First-principles data

- Sr2HfRhO6 (space group Fm-3m, cubic), at 10 GPa: TASK density of states within about 0.2 eV of the Fermi level 0.495 states/eV per atom
- BaCu2Se2 (space group Pnma, orthorhombic), (001) in-plane biaxial strain of +3%: HSE06 onset of strong absorption (10 per μm) 2.812 eV, reflectance at 589 nm 25.45 %, refractive index at 589 nm 3.019, extinction coefficient at 589 nm 0.213, refractive index at 193 nm 2.046, extinction coefficient at 193 nm 1.414
- C6H12N2S4 (space group P-1, triclinic), at 4 GPa: r2SCAN+D3(BJ) volume 9.0 Å³/atom
- delafossite PdCoO2 (space group R-3m), +1.2% shear strain between [1-100] and [0001]: vdW-DF-cx calculated band gap 0.00 eV [lab value: unstrained PdCoO2 (delafossite, R-3m): band gap 0 eV (metallic, no gap)]
- Na2InH5 (space group P4/mmm, tetragonal): r2SCAN volume 14.6 Å³/atom
- Co4PdPt (space group Cm, monoclinic): BEEF-vdW density of states within about 0.2 eV of the Fermi level 1.010 states/eV per atom, spin polarisation near the Fermi level -73.47 %, largest spin moment on one atom 1.819 μB
- Nb2MoNi (space group P4/mmm): PBEsol elastic Debye temperature 353.2 K
- Mg3Hg2Te5 (space group I-4m2, tetragonal): HSEsol calculated smallest direct gap 1.314 eV, hole mass (harmonic mean over directions) 0.316 m_e
- Fe2AgGa3 (space group P4/mmm, tetragonal): HSE03 (remark: doubtful: it relaxed to a cell whose proportions differ from the given one's by over 8%) magnetic moment 0.84 μB/atom
- Na3Mn2BiO6 (space group C2, monoclinic): PBEsol+SOC magnetic moment 0.00 μB/atom
- Sc3In3SnSe8 (space group R-3m, rhombohedral), at 1 GPa: PBEsol density of states within about 0.4 eV of the Fermi level 0.231 states/eV per atom
- CoPd2PtNi4 (space group P4/mmm): LDA (remark: without LO-TO splitting) highest zone-center phonon 271 cm-1
- CaCoSb2 (space group P4/nmm, tetragonal): LDA magnetic moment 0.13 μB/atom
- C5H10N2NiO8 (space group P-1, triclinic), at 4 GPa: LDA volume 7.6 Å³/atom [lab value: C5H10N2NiO8 (P-1) at ambient pressure: volume 9.37 Å³/atom (200 K, diffraction)]
- NbPt2Al5 (space group I4/mmm): PBEsol+DMFT largest lasting moment of a d shell in the paramagnet 0.166 μB, largest instantaneous moment of a d shell 1.723 μB, mass enhancement of the quasiparticles 1.065
- WMoSi3C5 (space group R3m), -1.5% biaxial strain in the (0001) plane: vdW-DF-cx density of states within about 0.2 eV of the Fermi level 0.337 states/eV per atom
- WCu3 (space group Fm-3m, cubic), (001) in-plane biaxial strain of -1.2%: r2SCAN mean Fermi velocity 3.632 10⁵ m/s, energy relative to the unstrained cell 0.192 meV/atom, mean in-plane stress, positive in tension -0.243 GPa
- PdS2Br6 (space group P-1, triclinic), constrained to the PdSe2Br6 lattice: HSEsol calculated smallest direct gap 2.446 eV
- Ni3Cu5 (space group P4mm), +2% uniaxial strain along [110]: LDA density of states within about 0.2 eV of the Fermi level 0.944 states/eV per atom
- Mg3Zn3S5Se (space group P1, triclinic): r2SCAN volume 21.6 Å³/atom
- NbVBr6 (space group Fm-3m, cubic), at 1 GPa: PBEsol density of states within about 0.2 eV of the Fermi level 0.640 states/eV per atom, spin polarisation near the Fermi level -27.59 %, largest spin moment on one atom 2.227 μB
- V7Cr6 (space group R-3m, rhombohedral): MACE-MPA-0 (machine-learned potential) (remark: without LO-TO splitting) highest zone-center phonon 285 cm-1
- FeGaO4 (space group I41md, tetragonal), (001) in-plane biaxial strain of -1.6%: HSE06 calculated band gap 0.76 eV
- GeSSe (space group Ima2, orthorhombic): rVV10 (remark: without LO-TO splitting) highest zone-center phonon 388 cm-1
- Mg2BiI (space group P4/mmm): PET-OMat-S (machine-learned potential) formation energy -0.40 eV/atom
- C2N2Te4 (space group P21/c): optB86b-vdW calculated smallest direct gap 1.082 eV
- RhMgIn3 (space group Pm-3m, cubic): r2SCAN density 5.855 g/cm³, mean distance to the nearest neighbour 2.769 Å, lattice constant a 5.114 Å, mean distance from the Rh site to its 6 nearest neighbours 2.557 Å
- Ru3CuAl4 (space group P2/m, monoclinic): PBEsol density of states within about 0.2 eV of the Fermi level 0.445 states/eV per atom
- Ge4SSeTe2 (space group C2/m, monoclinic): r2SCAN formation energy -0.05 eV/atom
- VMnFeGa (space group F-43m, cubic): PET-OMat-S (machine-learned potential) lowest optical phonon at the zone centre (negative if imaginary) 203.6 cm⁻¹
- Rb4CdAs2 (space group R-3m, rhombohedral): PBEsol electron effective mass 0.23 m_e
- PbHg4S3Se2 (space group C2/m): r2SCAN (remark: doubtful) formation energy -0.20 eV/atom